First-principles data

With HSE06+D3, we obtain for ordered InTe0.5Se0.5 in Cm (+2% uniaxial strain along [010]) (remark: without LO-TO splitting) a maximum zone-center phonon frequency (no LO-TO splitting) of 212 cm-1.
Calculations on Cu2SnTe3 in Imm2 with PBEsol+D3 yield a calculated bandgap energy of 0.00 eV.
Calculations on WSn2 in I4/mcm with PET-OMAD-S (machine-learned potential) yield a frequency of the lowest Γ-point optical mode (negative values denote imaginary frequencies) of 100.2 cm-1.
Calculations on ordered Mg0.25Cd0.75Te in P-43m with TPSS (remark: doubtful: it includes the strain energy of another functional's geometry) yield a mixing energy relative to CdTe and MgTe in the F-43m structure of 1.935 meV/atom.
With PET-MAD-S 1.6 (machine-learned potential), we obtain for Sr2PtAl in Amm2 a K_0 of 39 GPa.
Calculations on Ir5Ni in P4/mmm (-2% biaxial strain in the (110) plane) with SevenNet-0 (machine-learned potential) (remark: without LO-TO splitting) yield a maximum zone-center phonon frequency (no LO-TO splitting) of 169 cm-1.
Calculations on RbYTe2 in P-3m1 with SG4 yield a K_0 of 29 GPa.
Calculations on titanium diselenide in Fd-3m with PET-OMAD-S (machine-learned potential) yield a v_L (polycrystal) of 3.857 km/s, a transverse wave speed c_T in a polycrystalline solid of 2.159 km/s and a θ_D from elastic constants of 259.7 K. Experimentally, TiSe2 (hexagonal layered, charge density wave state, P-3m1) has a Debye temperature of 220 K (ceramic, calorimetric, low-temperature heat capacity fit).
With mBEEF, we obtain for TaFeIrAl in F-43m an atomic volume of 13.8 Å^3/atom.
Calculations on AlIrZn2 in I-4m2 with r²SCAN-L yield a ΔE_f of -0.40 eV per atom.
Calculations on Co3Si in Pm-3m with PET-OMat-S (machine-learned potential) yield an atomic volume of 10.6 Å^3/atom.
With TM, we obtain for Sn2CSi5 in P-42m a ΔE_f of 0.35 eV per atom.
With vdW-DF3-opt1, we obtain for Sb4SeTe5 in R-3m an atomic volume of 31.1 Å^3/atom.
With DFT (r2SCAN), we obtain for Ga4BP5 in I-4m2 an electron effective mass of 0.36 mₑ.
With rigid-ion Morse (force field), we obtain for BaZn2O3 in Immm (remark: doubtful: it relaxed to a cell whose proportions differ from the given one's by over 8%) a Voigt–Reuss–Hill shear modulus of 49.64 GPa, a polycrystalline Young's modulus (Hill) of 131.1 GPa, a ν_H of 0.320, a v_L (polycrystal) of 5.259 km/s, a transverse wave speed c_T in a polycrystalline solid of 2.704 km/s and a θ_D from elastic constants of 384.6 K.
With optPBE-vdW, we obtain for cubic lithium antimonide (+2.4% shear strain between [110] and [001]) a calculated smallest direct gap of 2.285 eV. Experimentally, Li3Sb (Fm-3m) has a smallest direct gap of 3.1 eV (film, optical).
With PBEsol+DMFT, we obtain for infinite-layer SrCuO2 (+1.6% biaxial strain in the (001) plane) a calculated bandgap energy of 0.00 eV. Experimentally, unstrained SrCuO2 (phase not stated) has an optical gap of 1.8 eV (charge-transfer gap).
With mBEEF, we obtain for SrPt6B2 in P6/mmm an average DOS within approximately ±0.2 eV of the Fermi level of 0.269 states/eV per atom.
Calculations on Sr2MnO3 in Immm with DFT (r2SCAN) yield an average DOS within approximately ±0.2 eV of the Fermi level of 0.104 states/eV per atom, a DOS spin polarization near E_F of 8.01 % and a maximum local spin moment of 3.203 μB.
With LC-ωPBE, we obtain for Cu2GaBS4 in I-4 an elastic constant C33 of 165.0 GPa, an elastic constant C44 of 72.13 GPa, a ν_H of 0.288, a v_L (polycrystal) of 6.488 km/s, a transverse wave speed c_T in a polycrystalline solid of 3.539 km/s and a θ_D from elastic constants of 467.1 K.
With hybrid DFT (HSE06), we obtain for SrPt2Hg3 in P6/mmm an average DOS within approximately ±0.2 eV of the Fermi level of 0.355 states/eV per atom, a Voigt–Reuss–Hill shear modulus of 28.31 GPa, a polycrystalline Young's modulus (Hill) of 76.53 GPa, an elastic constant C11 of 102.6 GPa, an elastic constant C12 of 59.03 GPa and an elastic constant C13 of 81.09 GPa.
Calculations on Cr3WSb8 in P422 (-1.2% biaxial strain in the (110) plane) with optPBE-vdW yield a calculated bandgap energy of 0.00 eV.
Calculations on LiZnPO4 in I-4 (-1% uniaxial strain along [100]) with MGGAC yield a calculated smallest direct gap of 6.198 eV.
With BEEF-vdW, we obtain for Ge3C in R-3m a calculated bandgap energy of 0.00 eV.
Calculations on TiSi3C4 in Amm2 with PBEsol+DMFT yield a maximum dynamically screened moment of a d shell in the paramagnetic state of 0.000 μB and a max. d-shell μ_inst of 1.436 μB.
Calculations on lanthanum scandate in P-6m2 with PET-MAD-S 1.6 (machine-learned potential) yield an elastic constant C44 of 23.33 GPa, a ν_H of 0.346, a v_L (polycrystal) of 6.359 km/s, a transverse wave speed c_T in a polycrystalline solid of 3.086 km/s and a θ_D from elastic constants of 390.0 K.
Calculations on Ti4IrAg in P4/mmm with vdW-DF2 yield an average DOS within approximately ±0.2 eV of the Fermi level of 0.592 states/eV per atom.
Calculations on InSbTeO6 in P312 with hybrid DFT (HSE06) (remark: doubtful: two programs disagree under PBEsol) yield a length of lattice vector c of 6.314 Å.
Calculations on As2Te5 in Fdd2 with optPBE-vdW (remark: doubtful: it relaxed to a cell whose proportions differ from the given one's by over 8%) yield a calculated smallest direct gap of 0.710 eV.
With DFT (PBEsol), we obtain for Ti3Mo3Ge2Si in P-62m an average DOS within approximately ±0.2 eV of the Fermi level of 0.832 states/eV per atom, a Voigt–Reuss–Hill shear modulus of 81.07 GPa, a polycrystalline Young's modulus (Hill) of 212.7 GPa, an elastic constant C11 of 306.5 GPa, an elastic constant C12 of 156.6 GPa and an elastic constant C13 of 124.8 GPa.
Calculations on GaAlNP in P3m1 (at 4.5 GPa) with DFT (r2SCAN) yield a relative volume change of -3.622 %.
With GFN1-xTB (tight binding), we obtain for ordered Sn0.5Ge0.25Si0.25 in P3m1 (+1.5% biaxial strain in the (11-20) plane, other dimensions held) a ΔE vs. the undeformed cell of 4.427 meV/atom and a mean in-plane stress σ_∥ (positive = tensile) of 1.705 GPa.